Task: estimate the r2SCAN+rVV10 result for LiBeP in P4/nmm.
Answer: enthalpy of formation -0.7 eV/atom

Task: estimate the rev-vdW-DF2 result for AuAsS in Pca21.
Answer: volume 22 Å³/atom

Task: estimate the r2SCAN result for the (100) facet of NaCl-type BaO.
Answer: valence band maximum below the vacuum level 3.2 eV
In experiments on BaO (Fm-3m), the ionisation energy is 5 eV (photoemission threshold).

Q: What does r2SCAN give for the (100) surface of Ca2ZrTiGe2O10 in P-1 (remark: perhaps lowered by a distortion)?
A: The surface energy is 1.0 J/m^2.

Task: estimate the r2SCAN result for Ti3AlO in #63.
Answer: ω_log (r2SCAN) 24.9 meV, London magnetic penetration depth of the defect-free crystal from r2SCAN 77 nm, ξ0 (clean limit, r2SCAN) 687 nm and electron–phonon coupling constant times mean square phonon energy in r2SCAN 366 meV²

Task: estimate the r2SCAN result for Mg2AsN3 in Cmc21.
Answer: bulk modulus 141 GPa

Task: estimate the Meep, on r2SCAN result for V2FeB2 in P4/mbm (gap: HSE06).
Answer: mask-induced best-focus difference between two pitches 8.1 nm and dense L/S contrast of the mask 94.1 %

Q: What does Boltzmann equation in r2SCAN, with Sr's mass set to 300 give for SrAl2S4 in Cccm (temperature: 300, grain: 20, mass of: Sr, mass: 300.0)?
A: The relative coherence contribution to the lattice thermal conductivity at 300 K (BTE, r2SCAN, one element's mass changed) is 3.00 %, the four-phonon scattering fraction for heat-carrying modes at 300 K from the Boltzmann transport equation with r2SCAN and an altered atomic mass for one element is 10.0 %, the Λ50 at 300 K (phonon BTE, r2SCAN, mass of one element changed) is 20.4 nm, the BTE-calculated LTC along the a axis at 300 K using r2SCAN with one element assigned a different mass is 8.44 W/(m K), the phonon thermal conductivity along the b axis at T = 300 K from r²SCAN Boltzmann transport calculations with the mass of one atomic species modified is 1.95 W/(m K) and the c-axis lattice thermal conductivity at 300 K from the Boltzmann transport equation in r2SCAN with the atomic mass of one element altered is 1.96 W/(m K).

Task: estimate the r2SCAN+rVV10 result for LiZnPS4 in I-4.
Answer: ρ 2.63 g cm⁻³, formation energy ΔEcp relative to the most competing phases -2 meV atom⁻¹ and cohesion energy 3.52 eV/atom

Q: What does HSE06 give for NaLa(CO3)2 in Pmc21?
A: The calculated band gap is 6.6 eV.

Task: estimate the HSE06 result for CaCd4Te5 in #119.
Answer: calculated smallest direct band-gap energy Eg,dir 1.87 eV

Task: estimate the r2SCAN result for the (131) surface of LaCuGa2 in Cmmm.
Answer: surface energy 1.0 J/m^2

Task: estimate the HSE06 result for Ga4Se3S in #186.
Answer: valence-band Nv*K* at the HSE06 level 2.5, minimum effective mass of holes over all directions at the HSE06 level 0.17 m_0, largest eigenvalue of the HSE06 hole effective mass tensor 1.73 m_0, minimum vertical separation between the two highest valence bands near the VBM (HSE06) 0.29 eV, assured HSE06 complexity factor for holes 2.5 and assured HSE06 hole DOS effective mass 0.78 m_0

Task: estimate the r2SCAN+rVV10 result for BiTeBr in #59.
Answer: bulk modulus 23 GPa
In experiments on BiTeBr (ordered layered BiTeI-type, P3m1), the bulk modulus is 22 GPa (powder, 300 K, high-pressure X-ray diffraction).

Task: estimate the r2SCAN with the coupling to phonons result for HfNbC2 in #166.
Answer: electronic heat capacity coefficient γel (r2SCAN functional) 4.66 mJ/(mol K²)

Task: estimate the r2SCAN result for LiCaN in Pnma.
Answer: r2SCAN Boltzmann-transport lattice thermal conductivity κl along the best-conducting direction at 300 K 11.89 W/(m K)

Q: What does r2SCAN give for the (2-1-19) surface of Sr3Lu4O9 in R3 (remark: perhaps lowered by a distortion)?
A: The surface energy is 1.3 J/m^2.

Q: What does an optimally tuned hybrid (PBE-based) give for ZnIn2SnO6 in #146?
A: The tuned short-range Fock exchange fraction α is 23.2 % and the spread of the WF selected for tuning is 1.12 Å².

Task: estimate the r2SCANh result for α-RbN3.
Answer: calculated smallest direct band-gap energy Eg,dir 5.47 eV, calculated band gap with SOC 5.47 eV, ρ 2.85 g cm⁻³ and formation energy ΔEcp relative to the most competing phases -60 meV atom⁻¹
Experiment gives RbN3 (I4/mcm) a density of 2.79 g/cm³ (tetragonal, 298 K).

Task: estimate the r2SCAN result for SrIn3Ga in I4mm.
Answer: ρ 6.20 g cm⁻³, formation energy ΔEcp relative to the most competing phases 8 meV atom⁻¹, cohesion energy 2.78 eV/atom and density of states at the Fermi energy 0.19 per eV per atom

Q: What does Eliashberg theory (on r2SCAN's linear response, with PBEsol's spin-orbit correction) give for Nb5Sn in #65?
A: The coherence length ξ of the defect-free superconductor from r2SCAN, with any correction for spin-orbit interaction is 61 nm, the λ⟨ω²⟩ (r2SCAN, with any SOC correction) is 229 meV² and the logarithmic average phonon frequency ω_log in r2SCAN, including any spin-orbit correction is 15.5 meV.

Q: What does strained cells' levels (r2SCAN, without spin-orbit coupling) give for Zn3TeSe2 in Cc?
A: The deformation potential E_def of the valence band is 2.0 eV.

Task: estimate the strained cells' levels (r2SCAN, without spin-orbit coupling) result for ZnIn2GeN4 in Pmn21 (temperature: 600, bands: hse06, carriers: electrons, doping: 19).
Answer: deformation potential Ξ of the conduction band 4.5 eV

Task: estimate the r2SCAN+rVV10 result for the (112) facet of AgSn2Se3 in #71.
Answer: surface energy 0.5 J/m^2

Q: What does r2SCAN give for Zr8ON4 in #115 (spin-orbit: if heavy)?
A: The r2SCAN square-wire resistivity ρ (w = 8 nm, T = 300 K, any SOC correction included) is 71.5 micro-ohm cm.

Q: What does r2SCAN+U give for BaMn2O4 in #11?
A: The thermal-conductivity-weighted median phonon mean free path Λ50 at 300 K (Boltzmann transport, r2SCAN with Hubbard U) is 9.7 nm and the 4-phonon to total scattering rate ratio τ_4ph⁻¹/τ_tot⁻¹ for heat-carrying modes (phonon BTE, r2SCAN+U, 300 K) is 10.0 %.

Q: What does r2SCAN+rVV10 give for CdAlBiTe in #31?
A: The bulk modulus is 44 GPa.

Q: What does r2SCAN give for SbO2(OH) in #14?
A: The net magnetic moment μ is 0.0 μB per atom.

Q: What does r2SCAN give for Ba3ZnAl4 in P63mc?
A: The enthalpy of formation is -0.3 eV/atom.

Task: estimate the HSE06 result for CdGaSbS in #160.
Answer: calculated band gap 0.9 eV

Task: estimate the DD-r2SCANH with spin-orbit coupling result for xanthoconite (Ag3AsS3).
Answer: calculated band gap 2.9 eV
When Ag3AsS3 (proustite, R3c) is measured, the band gap is 1.85 eV (powder, diffuse reflectance spectroscopy).

Q: What does r2SCAN give for the (110) facet of TiVTc2 in #225?
A: The surface energy is 2.9 J/m^2.